Calculated properties

formula & symmetry & method & remark & net spin moment [μB per atom] & measured \\
\hline
CsGdCdSe3 & Cmcm & vdW-DF-cx & in its own antiferromagnetic order & 0.00 & - \\
T′-neodymium copper oxide & I4/mmm & GGA-PBEsol & 4f moments left out & 0.00 & - \\
FeCr2O4 & Fd-3m & HSE06+D3 & D3 may have made this false; in its own antiferromagnetic order & 0.00 & saturation moment per atom 0.12 μB (spinel) \\
C15 V2Hf & Fd-3m & r2SCANh & in its own antiferromagnetic order & 0.00 & - \\
modified-fluorite ruthenia & - & RPBE & - & 0.00 & - \\
iron dibromide & P-3m1 & r2SCAN+D3 & D3 may have made this false; in its own antiferromagnetic order & 0.00 & saturation moment per atom 1.416 μB (in a saturating field, 4.2 K, magnetization above the metamagnetic transition at 3.15 T) \\
hcp cobalt metal & - & HSE & - & 2.15 & saturation moment per atom 1.715 μB (single crystal, Magnetic balance from -183 degC up) \\
h-yttrium manganate & P63cm & r2SCAN+D4 & - & 0.27 & YMnO3 (hexagonal, P63cm): saturation moment per atom 0.04 μB (in a saturating field, average per Mn over oxygen-deficient strained film on Al2O3 with coexisting ferromagnetic and antiferromagnetic regions, SQUID magnetometry) \\
molybdenum(II) iodide & Cmce & PBE+D3 & - & 0.00 & - \\
K2Mn(SO4)2·2H2O & P-1 & vdW-DF3-opt2 & in its own antiferromagnetic order & 0.00 & - \\
Mn3B4 & Immm & GGA-PBE & - & 0.30 & - \\
A15 V3Ge & - & LAK & in its own antiferromagnetic order & 0.00 & - \\
iron thiophosphate & C2/m & vdW-DF3-opt2 & - & 0.00 & - \\
GdAg2 & I4/mmm & B3LYP & in its own antiferromagnetic order & 0.00 & - \\
GaMnFe2 & Fm-3m & BEEF-vdW & in its own antiferromagnetic order & 0.00 & - \\
nickel(II) niobate & Pbcn & optB86b-vdW & in its own antiferromagnetic order & 0.00 & - \\